Formula  Symmetry  Case  Method  Average volume per atom [Å³ per atom]  lab value
ordered CeSeBr0.5Cl0.5  P-4m2  -  OFR2  25  -
La2SbBr2  P-3m1  -  r2SCAN+D3(BJ)  35  -
Ti2RuCoSb2 (titanium ruthenium cobalt antimonide)  R3m  -  BEEF-vdW  18  -
ordered Mg0.25Zn0.75Se0.5Te0.5  Cmmm  -  MACE-MPA-0 (machine-learned potential)  22  -
ordered Mg0.5Cd0.25Hg0.25Te  I-4  biaxially strained by -3% in the (001) plane  r²SCAN  34  -
alpha-beryllia  -  -2.4% [1-100] uniaxial strain  r²SCAN  7  unstrained BeO (P63mc): volume 6.90 Å³/atom (diffraction)
LiMnPO5  P-1  -  MACE-MPA-0 (machine-learned potential)  10  -
W2CrSe4Te2  P3m1  -0.75% biaxial strain in the (0001) plane  rev-vdW-DF2  22  -